Computed values

1. Y2Cl3 (space group C2/m): HSE06 calculated VBM–CBM gap 1.2 eV; vs expt.: optical gap 1.14 eV (at room temperature, from optical reflectance, on a pressed powder)
2. UHSBr (space group R3m): HSE06 calculated VBM–CBM gap 2.3 eV
3. KAm(SO4)2 (space group P-1): HSE06 calculated VBM–CBM gap 3.4 eV
4. PbCeF6 (space group P2/c): HSE06 calculated VBM–CBM gap 3.2 eV
5. Cs3CeSb2Te6 (space group C2/m): HSE06 calculated VBM–CBM gap 2.0 eV
6. Nb2PdSe2S4 (space group C2/m): HSE06 calculated VBM–CBM gap 0.0 eV
7. ordered Cs0.5Rb0.5SeH (space group I4/m): HSE06 calculated VBM–CBM gap 3.9 eV
8. Ba2TbTaO6 (space group Fm-3m): r2SCAN (remark: 4f levels left out) calculated VBM–CBM gap 4.0 eV
9. Cu2HgGeTe2Se2 (space group C2): HSE06 calculated VBM–CBM gap 0.4 eV
10. Ra2PoF2 (space group I4/mmm): HSE06 calculated VBM–CBM gap 2.6 eV
11. Na4OIBr (space group I4mm): HSE06 calculated VBM–CBM gap 3.6 eV
12. Rb2PbP4O12 (space group I-4): HSE06 calculated VBM–CBM gap 6.6 eV
13. YPt5Al (space group P4/mmm): r2SCAN calculated VBM–CBM gap 0.0 eV
14. BaBiO(AsO4) (space group P-1): GW (G₀W₀@r2SCAN) calculated VBM–CBM gap 5.7 eV
15. Ba3Ga2ZrO8 (space group P-3m1): r2SCAN calculated VBM–CBM gap 4.5 eV
16. NaSr2AlP3 (space group C2/m): HSE06 calculated VBM–CBM gap 1.0 eV